First-principles data

Q: What does r²SCAN give for TiAu$_4$ (I4/m) (remark: doubtful)?
A: The density of electronic states g(E) within roughly 0.2 eV on either side of the Fermi level is 0.436 states/eV per atom.

Q: What does HSE give for a 2D sheet of InBiPCl (R3m) (3-layer slab) (remark: doubtful)?
A: The work function is 5.95 eV.

Task: estimate the GGA-PBE result for the (11-20) surface of Al$_3$PAs$_2$ (P3m1) (thickness t = 4.0 Å).
Answer: ionisation energy 5.92 eV

Task: estimate the GGA-PBEsol result for Pb substituting for Hf in HfSiS (P4/nmm) (under -1% of biaxial strain in the (001) plane, 1 in 8).
Answer: substitutional energy 5.07 eV

Q: What does LDA give for SrAg$_2$AlSb (I4mm)?
A: The lowest optical-branch frequency at the BZ center (negative for an imaginary mode) is 54.17 cm^-1.

Task: estimate the LAK result for Ti$_2$WSi$_3$Ge$_3$ (C2) (remark: doubtful: it includes the strain energy of another functional's geometry).
Answer: ΔE$_f$ -0.20 eV/atom

Task: estimate the PBE0@PBE result for the (100) surface of monoclinic Ga$_2$O$_3$ (thickness t = 12.1 Å).
Answer: E$_{vac}$ − E$_{CBM}$ 4.38 eV
As measured, it has an electron affinity of 4 eV (single crystal, (100) face, photoemission spectroscopy).

Q: What does r²SCAN give for HfSeTe (P-3m1)?
A: The density of electronic states g(E) within roughly 0.2 eV on either side of the Fermi level is 0.127 states/eV per atom.

Q: What does PW91 give for a slab cut parallel to the (10-10) plane of TiMoN$_2$ (roughly 7 angstroms thick)?
A: The theoretical E$_g$ is 0.00 eV.

Q: What does LDA give for Hf-site Sn (Sn$_{\mathrm{Hf}}$) in HfZrTiN$_3$ (P3m1) (substituted fraction x = 1/4)?
A: The density of electronic states g(E) within roughly 0.4 eV on either side of the Fermi level is 0.358 states/eV per atom.

Task: estimate the GGA-PBE result for the (001) surface of TiO$_2$ (Pnma) (thickness t = 4.5 Å).
Answer: ionisation energy 6.35 eV
When TiO2 (P42/mnm) is measured, the ionisation energy is 7.36 eV (single crystal, (001) face, photoelectron spectroscopy).

Task: estimate the GGA-PBEsol result for the (100) surface of FeNiTlS$_2$ (I-4m2) (thickness t = 3.7 Å) (remark: not the ground state).
Answer: net magnetization 0.48 μ_B/atom